DFT results

LDA predicts that AuAg3In2 [P-6m2] has a density of states within about 0.2 eV of the Fermi energy of 0.232 states/eV per atom.
HSE predicts that titanium dioxide [Fd-3m, #227] (+2.25% equibiaxial strain in (001), other strain components zero) has a computed band gap of 4.78 eV. In experiments on unstrained TiO2 (phase not stated), the band gap is 3.05 eV (above 800 K).
EAM (force field) gives Cu2NiCo2 [Imm2, #44] (+0.5% biaxial strain parallel to (010)) an energy difference ΔE with respect to the unstrained lattice of 0.297 meV per atom and an average in-plane stress (tensile positive) of 0.828 GPa.
MACE-MPA-0 (machine-learned potential) gives PbZrSr2O6 [Fm-3m, #225] an isotropic shear modulus μ (Hill approximation) of 65.93 GPa, a Young's modulus (Voigt–Reuss–Hill average) of 170.7 GPa, a second-order elastic constant C11 of 259.1 GPa, a second-order elastic constant C12 of 78.17 GPa, a second-order elastic constant C44 of 53.25 GPa and a Poisson's ratio νH in the Hill approximation of 0.294.
PET-OMAD-S (machine-learned potential) gives AlSc3InN5 [Cm, #8] a lowest optical-branch frequency at the BZ center (negative for an imaginary mode) of 143.8 cm^-1.
GGA-PBEsol gives InGa3Al2P6 [P-4m2] (-2% biaxial strain in the (110) plane) (remark: doubtful) a static relative permittivity of 12.2.
LDA gives sodium tetrafluoroantimonate [R-3m, #166] a volume per atom of 13.4 Å³ per atom. When NaSbF4 (P21/c) is measured, the volume is 15.83 Å³/atom (diffraction).
PBEsol0 gives wurtzite ZnO [P63mc] (+3% uniaxial strain along [0001]) a computed band gap of 3.02 eV. Experiment gives unstrained ZnO (P63mc) a band gap of 3.2 eV (bulk).
GGA-PBEsol gives TlAlNP [R3m] a density of states within about 0.2 eV of the Fermi energy of 0.376 states/eV per atom and an average vF of 5.728 10⁵ m/s.
HSE03 gives tantalum arsenide [I4_1md, #109] a computed band gap of 0.00 eV.
HSE gives TiSO5 [Pnma] (+3% shear strain between [100] and [001]) a computed lowest direct bandgap of 3.614 eV.
vdW-DF-C09 predicts that LiSbOS [R3m] has a heat of formation of -1.19 eV per atom.